At the PBEsol level, ordered Zr0.6Hf0.4O2 [C2/m] shows a theoretical energy gap of 3.42 eV.
According to PBE, ZrPtAs2Cl2 [P2/m] (1.5 GPa) has a theoretical energy gap of 0.00 eV.
At the HSE06@PBE level, 19H-SiC [P3m1] shows a theoretical energy gap of 2.92 eV. When SiC (hexagonal, P63mc) is measured, the band gap is 2.86 eV (single crystal, 300 K, indirect, optical absorption).
According to r2SCAN+D3(BJ), Ga5AlAs6 [C222] ((001) biaxial strain, ε = +2%) has a theoretical energy gap of 0.55 eV.
According to GW (G₀W₀@LDA), bromellite (beryllium oxide) (+0.8% [0001] uniaxial strain) has a theoretical energy gap of 10.64 eV. Experimentally, unstrained BeO (wurtzite, P63mc) has a band gap of 10.6 eV.
According to r²SCAN, Pd3P [I-4] has a theoretical energy gap of 0.00 eV. As measured, Pd3P (Fe3C type, oP16, Pnma) has a band gap of 0 eV (a metal, no gap).
According to PBE0@PBE, InAl2P3 [P3m1] has a theoretical energy gap of 2.57 eV.
At the AM05 level, Sn4ZrGe3 [P3m1] (remark: doubtful: the gap is so narrow that the bands may be crossed or inverted) shows a theoretical energy gap of 0.12 eV.
According to LDA, Mg2ScGa3O8 [Cm] (+1.5% biaxial strain in the (001) plane) has a theoretical energy gap of 2.30 eV.
At the PW91 level, calcite calcium carbonate [R-3c] shows a theoretical energy gap of 5.03 eV.
According to optB88-vdW, ZrMoSi4 [Cmme] has a theoretical energy gap of 0.00 eV.
According to HSE06@PBE, WTeMo2O12 [Cm] has a theoretical energy gap of 2.35 eV.